At the HSE03 level, tetragonal Ir-Pd compound IrPd3 (I4/mmm) shows a calculated band gap of 0.0 eV. At the r2SCAN+SOC level, trigonal sodium magnesium gold fluoride NaMgAuF6 (P312) (remark: doubtful: the cells may be in different spin or electronic states, so their differences needn't come from the stated change) shows a calculated band gap of 0.0 eV. According to DFT-LDA, cubic zirconium palladium nickel germanide ZrPdNiGe (F-43m) has a calculated band gap of 0.0 eV. According to HISS, triclinic magnesium bismuth oxide MgBi4O8 (P-1) (+1% biaxial strain in the (001) plane) has a calculated band gap of 2.6 eV. According to HSE06 hybrid DFT, tetragonal Mg3BN3 (P4/mmm) (at 12 GPa) has a calculated band gap of 1.3 eV. At the r2SCAN meta-GGA level, KTlS (P3m1) shows a calculated band gap of 1.9 eV. According to GW (G0W0 from HSE06), monoclinic ZrO2 (P21/c) (-2.4% uniaxial strain along [010]) has a calculated band gap of 5.9 eV. Experimentally, unstrained ZrO2 (P21/c) has a band gap of 5.5 eV. At the HSE06 hybrid DFT level, Li2GeSe2Te (Imm2) (+1.5% biaxial strain in the (001) plane) shows a calculated band gap of 1.8 eV. According to GGA-PBEsol, trigonal Sc-Ag-Ga compound Sc2AgGa3 (P3m1) has a calculated band gap of 0.0 eV. At the DD-r2SCANH level, Bi4Sb2S3 (P-3m1) (+2.25% biaxial strain in the (0001) plane) shows a calculated band gap of 0.6 eV. According to HSEsol, trigonal In2Al4Sb3As3 (P3m1) has a calculated band gap of 0.4 eV. According to PBE0-1/3, rock-salt CaO (Fm-3m) has a calculated band gap of 6.9 eV. In the lab, CaO (Fm-3m) shows a band gap of 7.09 eV (rock-salt). According to TPSS, Li5Pt (P4/mmm) has a calculated band gap of 0.0 eV. According to r2SCAN+SOC, LaIr2Zn2 (I4/mmm) has a calculated band gap of 0.0 eV. According to r2SCAN meta-GGA, trigonal Hg6S3Se2Te (P31m) has a calculated band gap of 0.0 eV. According to r2SCAN meta-GGA, tetragonal LiZnPO4 (I-4) (-0.5% uniaxial strain along [100]) has a calculated band gap of 4.9 eV. According to HSE06 hybrid DFT, rhombohedral cesium osmium fluoride CsOsF6 (R-3m) (+1.2% shear strain between [1-100] and [11-20]) has a calculated band gap of 3.7 eV. According to LDA (VWN), hexagonal rubidium yttrium telluride RbYTe2 (P63/mmc) has a calculated band gap of 1.3 eV. At the HSE06+D3(BJ) level, Bi2Se3 (P-3m1) shows a calculated band gap of 1.0 eV. Experiment gives Bi2Se3 (quintuple-layer structure, R-3m) a band gap of 0.3 eV (ARPES). At the GGA-PBEsol level, PtNi3 (R-3m) (+3% shear strain between [1-100] and [0001]) shows a calculated band gap of 0.0 eV. At the DD-r2SCANH level, tetragonal osmium oxide OsO4 (I-42m) (at 8 GPa) shows a calculated band gap of 5.2 eV. At the PBE0 level, tetragonal mercury cadmium zinc telluride HgCdZn2Te4 (P-4m2) shows a calculated band gap of 2.0 eV. According to GGA-PBEsol, rhombohedral magnesium gallium bismuth oxide Mg2GaBiO6 (R3) (-3% biaxial strain in the (10-10) plane) has a calculated band gap of 1.5 eV. At the DD-r2SCANH level, trigonal zinc iodide ZnI2 (P-3m1) shows a calculated band gap of 3.6 eV. As measured, ZnI2 (I41/acd) has a band gap of 4.75 eV. At the rVV10 level, MgZn4S2Se3 (R3m) shows a calculated band gap of 1.3 eV. According to HISS+SOC, orthorhombic indium telluride In2Te (Cmcm) (+2% biaxial strain in the (100) plane, other dimensions held) has a calculated band gap of 0.0 eV. At the HSE06 hybrid DFT level, cubic Be4Se3O (P-43m) (+2% uniaxial strain along [110]) shows a calculated band gap of 2.4 eV. At the DD-RSH-CAM level, monoclinic Al3Tl2P3S3 (Pm) shows a calculated band gap of 2.2 eV. At the HSE06+D3(BJ) level, trigonal Hf4ZrS9Te (P3m1) (+1.5% uniaxial strain along [11-20]) shows a calculated band gap of 0.0 eV. At the HISS+SOC level, monoclinic Sr-Cu-Al compound SrCu2Al (C2/m) shows a calculated band gap of 0.0 eV. At the PBEsol+DMFT level, tetragonal manganese antimonide MnSb2 (I4/mcm) shows a calculated band gap of 0.0 eV. At the WC level, orthorhombic strontium copper silver telluride Sr2Cu3AgTe4 (C222) shows a calculated band gap of 0.4 eV.